Calculated properties

HSE06+BSE gives CaMgTaN₃ (C2, monoclinic) a n(589 nm) with excitonic effects of 2.733. DFT-HSE06 predicts that D022 NbPd₃ (I4/mmm, tetragonal) has a V/N of 15.1 Å^3/atom. As measured, NbPd3 (I4/mmm) has a volume of 15.01 Å³/atom (diffraction). DFT-r2SCAN gives MoCr₅AlGa (P-4m2, tetragonal) (m/n superlattice, m = 2, n = 2) a near-Fermi-level density of states (DOS, window half-width ≈ 0.4 eV) of 0.635 states/eV per atom. DFT-PBEsol gives WV₂Re₂Al (Pm, monoclinic) (m/n superlattice, m = 2, n = 2) a V/N of 14.6 Å^3/atom. DFT-PBEsol predicts that ordered CuAl₀.₅Ga₀.₅O₂ (P-6m2, hexagonal) (m/n superlattice, m = 2, n = 2) has a mean clamped-ion dielectric constant of 5.883 and a long-wavelength index of refraction (isotropic average) of 2.426. DFT-r2SCAN predicts that GaVO₄ (I-4, tetragonal) has a heat of formation of -2.32 eV/atom. DFT-PBEsol gives MnCoZn₂ (P4/mmm, tetragonal) (remark: doubtful) a magnetocrystalline anisotropy energy (MAE, easy axis positive) of 0.001 meV per atom and a magnetocrystalline anisotropy energy density (positive for an easy axis) of 0.018 MJ/m³. DFT (LDA) predicts that ordered ZnSe₀.₅S₀.₅ (P4/nmm, tetragonal) (m/n superlattice, m = 4, n = 4) has a V/N of 17.0 Å^3/atom. PET-OMat-S (machine-learned potential) predicts that Zn2SnPbPBi2Sb (P1) (1 + 1 superlattice) has a heat of formation of 0.04 eV/atom. AM05 gives VRu2Si (Fm-3m) (remark: not the ground state) a near-Fermi-level density of states (DOS, window half-width ≈ 0.4 eV) of 1.087 states/eV per atom, a spin polarization around the Fermi energy of 44.17 % and a largest atomic spin magnetic moment of 0.722 μB. DFT-PBEsol predicts that MgAsP (I2₁2₁2₁, orthorhombic) (m/n superlattice, m = 1, n = 1) has an isotropic aggregate V_S of 2.392 km s⁻¹ and a θ_D from the mean sound velocity of 282.9 K. HSE06+BSE gives Ca2PN3 (Cmc21) a binding energy E_bind of the lowest momentum-direct exciton of 0.570 eV, an optical reflectance for 589 nm light of 14.30 % and a refractive index at 589 nm of 2.216. DFT (LDA) gives ordered Sn₀.₅Ge₀.₅S (Pmc2₁, orthorhombic) (m/n superlattice, m = 1, n = 1) (remark: doubtful: it includes the strain energy of another functional's geometry) a heat of formation of -0.45 eV/atom. DFT-HSE06 predicts that Ni₃Cd (P6₃/mmc, hexagonal) (remark: doubtful: the cell isn't fully relaxed) has a near-Fermi-level density of states (DOS, window half-width ≈ 0.4 eV) of 0.456 states/eV per atom, a spin polarization around the Fermi energy of -43.51 % and a largest atomic spin magnetic moment of 0.794 μB. SCAN gives MoAs (P-6m2, hexagonal) a V/N of 15.8 Å^3/atom. rSCAN gives BaAu₂Ga₂ (P4/nmm, tetragonal) a V/N of 22.8 Å^3/atom. DFT-PBEsol gives Ba₂La₄FeCo (R3m, rhombohedral) (m/n superlattice, m = 1, n = 1) a calculated band-gap energy of 0.00 eV. PET-OMAD-S (machine-learned potential) predicts that LaAuIn₃ (I4mm, tetragonal) has a heat of formation of -0.49 eV/atom. DFT-HSE06 predicts that CuAgP₂N₄ (I-4, tetragonal) (m/n superlattice, m = 1, n = 1) has a CBM effective mass of 0.47 mₑ. DFT-PBEsol predicts that Fe₃Pd₂Pt₂Ni (I4mm, tetragonal) (m/n superlattice, m = 1, n = 1) has a heat of formation of -0.12 eV/atom. DFT-HSE06 gives MgNbFeCo (P4/nmm, tetragonal) (m/n superlattice, m = 1, n = 1) a V/N of 13.2 Å^3/atom. DFT (LDA) gives RuCo (Pmma) (remark: doubtful: it includes the strain energy of another functional's geometry) a heat of formation of 0.05 eV/atom. r²SCAN+D3(BJ) gives ZrTaSeTe₃ (P3m1, trigonal) a near-Fermi-level density of states (DOS, window half-width ≈ 0.4 eV) of 0.415 states/eV per atom. BEEF-vdW gives HgRu₂P (Cmcm, orthorhombic) a calculated band-gap energy of 0.00 eV.